## MnTe (manganese telluride) [P63/mmc, no. 194], at 2 GPa
GGA-PBE results
remark: doubtful
electronic density of states near the Fermi level (within about 0.2 eV): 0.367 states/eV per atom

## Sb4SeTe5, sheet, +1% biaxial strain in its plane
GGA-PBE results
energy relative to the unstrained structure: 1.397 meV atom⁻¹
mean in-plane 2D stress (positive = tensile): 0.729 N/m

## NbWTe4 [P-3m1, no. 164]
DFT-LDA results
volume per atom: 24 Å^3/atom

## Cs2NaSbCl6 double perovskite [Fm-3m]
DFT-LDA results
calculated Eg: 2.9 eV

## Ni2In-type Mn2Sn [P63/mmc, no. 194]
DFT-LDA results
remark: doubtful: it includes the strain energy of another functional's geometry
ΔHf: 0.4 eV per atom

## Pt2Al3 [P-3m1, no. 164], -2.4% biaxial strain in the (0001) plane
MACE-MPA-0 (machine-learned potential) results
remark: without LO-TO splitting
ω_max(Γ): 339 cm^-1

## 24R-silicon carbide, -3% biaxial strain in the (0001) plane
PET-OMAD-S (machine-learned potential) results
volume per atom: 10 Å^3/atom
measured: unstrained SiC (24-layer polytype, R3m): volume 10.37 Å³/atom (diffraction)

## CdZnS2 [P-6m2, no. 187]
HSE results
calculated Eg: 0.5 eV